According to r2SCAN+rVV10, a (10-10)-oriented 4H-SiC surface (d_slab = 10.7 Å, hydrogen termination) has an ionization energy of 5.20 eV.
At the HSE06@PBE level, a two-dimensional structure of In2SSe2 [Cm, No. 8] (layer count 2) (remark: doubtful) shows an ionization energy of 6.73 eV.
According to PBE+D3(BJ), a two-dimensional structure of ε-InSe [P-6m2, No. 187] (1L) has an ionization energy of 6.00 eV.
According to DFT-PBE, a (001)-oriented ordered Hf0.5Ti0.5O2 surface [P2_1, No. 4] (film thickness 10.1 Å) has an ionization energy of 4.44 eV.
According to LAK, a sheet of BiSbSTe2 has an ionization energy of 5.13 eV.
At the RPBE level, a thin film exposing the (001) face of ordered Hf0.5Zr0.5O2 (thickness ≈ 8 Å, indexed as {101} in the underlying tetragonal cell) shows an ionization energy of 6.08 eV.
In experiments on CuInSe2 (I-42d), the ionisation energy is 5.65 eV (single crystal, (011) face, photoelectron spectroscopy). At the DFT-r2SCAN level, a (110)-oriented chalcopyrite CuInSe2 surface [I-42d, No. 122] (film thickness 6.1 Å) shows an ionization energy of 5.32 eV.
At the vdW-DF-cx level, a (110)-oriented Ge2N2O surface [Cmc2_1, No. 36] (film thickness 19.7 Å) shows an ionization energy of 6.56 eV.
In the lab, GaSe (P-6m2) shows an ionisation energy of 5.4 eV (ultraviolet photoemission in ultrahigh vacuum). According to DFT (LDA), a two-dimensional structure of 2H epsilon-GaSe (layer count 2) has an ionization energy of 5.67 eV.
According to r2SCAN+rVV10, a sheet of SnPtS4 [P2/m] (2 layers) has an ionization energy of 6.38 eV.
According to HSE06@PBE, a two-dimensional structure of In3Ga3Se2Te4 [Cm, No. 8] (layer count 2) (remark: doubtful) has an ionization energy of 5.41 eV.
According to DFT-PBE, a two-dimensional structure of GeSb2Se2Te2 (remark: doubtful) has an ionization energy of 4.61 eV.
According to HSE06@PBE, a (11-20)-oriented PbSnSeTe surface [R3m, No. 160] (film thickness 6.7 Å) has an ionization energy of 4.72 eV.
According to SCAN, a (10-10)-oriented Cd6Te5Se surface [P31m, No. 157] (film thickness 20.8 Å) has an ionization energy of 5.56 eV.
According to DFT-HSE06, a (100)-oriented ordered AlP0.8As0.2 surface [I-4, No. 82] (film thickness 13.2 Å) has an ionization energy of 5.46 eV.
At the PBE+D3(BJ) level, a sheet of BiBr3 [P-31m] (1 layer) shows an ionization energy of 7.18 eV.
At the r2SCAN+rVV10 level, a two-dimensional structure of InTe [P6_3/mmc, No. 194] (layer count 2) shows an ionization energy of 5.33 eV.
According to HSE06@PBE, a sheet of HfSSe [C2/m] (2 layers) has an ionization energy of 6.24 eV.
According to HSE06@PBE, the (100) surface of GaAlS3 [C2/m] (22.7 Å film) has an ionization energy of 6.85 eV.
According to DFT-PBE, the (11-20) surface of Mg2CdZnO4 [R3m] (4.7 Å film) has an ionization energy of 5.28 eV.
According to DFT-PBE, the (110) surface of SiSe2 [I-42d] (10.0 Å film) has an ionization energy of 6.17 eV.
At the rev-vdW-DF2 level, a two-dimensional structure of PbBr2 [P6_3mc, No. 186] (layer count 2) shows an ionization energy of 7.11 eV.
According to HSEsol, the (11-20) surface of ZnSnAs2 [P3m1] (4.2 Å film) has an ionization energy of 5.84 eV.
According to DFT-PBEsol, a (11-20)-oriented ordered Cd0.5Zn0.5Te surface [P3m1, No. 156] (film thickness 8.8 Å) has an ionization energy of 5.39 eV.
At the DFT-r2SCAN level, a (10-10)-oriented InAlO3 surface [P6_3/mmc, No. 194] (film thickness 8.5 Å) shows an ionization energy of 5.90 eV.
At the HSE06@PBE level, a two-dimensional structure of ordered In0.5Ga0.5Se (remark: doubtful) shows an ionization energy of 6.44 eV.
According to vdW-DF-C09, a two-dimensional structure of GeBi2SeTe3 [R3m, No. 160] (1L) (remark: doubtful) has an ionization energy of 4.59 eV.
At the HSEsol level, a thin film exposing the (11-20) face of LaCuO2 (ca. 8 Å thick, outermost lanthanum exchanged for aluminum) shows an ionization energy of 6.36 eV.
According to DFT-HSE06, a two-dimensional structure of Hf4TiSnS12 [P-1, No. 2] (1L) has an ionization energy of 6.97 eV.
According to DFT-PBE, a (0001) film of SiO2 (about 9 Å thick) has an ionization energy of 8.37 eV.
At the HSE06@PBE level, a sheet of Bi2Sb2SeTe5 [Pm] (2 layers) (remark: doubtful) shows an ionization energy of 4.91 eV.
At the DFT-PBE level, a (100)-oriented SiGeN2O surface [P2_1, No. 4] (film thickness 9.7 Å) shows an ionization energy of 6.76 eV.